Computed values

Compound & Symmetry & System & expt. & Theory & Remark & ω$_{max}$(Γ) [cm^-1] \\
\hline
MoMnO$_{4}$ & #65 & - & MoMnO4 (C2/m): highest zone-centre phonon 944 cm⁻¹ (powder, Raman spectroscopy) & PET-OMat-S (machine-learned potential) & doubtful: it relaxed to a cell whose proportions differ from the given one's by over 8%; without LO-TO splitting & 729 \\
CdHgS$_{2}$ & #156 & (0001) in-plane biaxial strain of -0.75% & - & DFT-PBEsol & without LO-TO splitting & 295 \\
CsI & #225 & (001) in-plane biaxial strain of -3% & unstrained CsI (Pm-3m): highest zone-centre phonon 63.7 cm⁻¹ (give or take 1.7) & DFT-PBEsol & without LO-TO splitting & 78 \\
Mn2SeSO8 & Amm2 & - & - & MACE-MPA-0 (machine-learned potential) & without LO-TO splitting & 1094 \\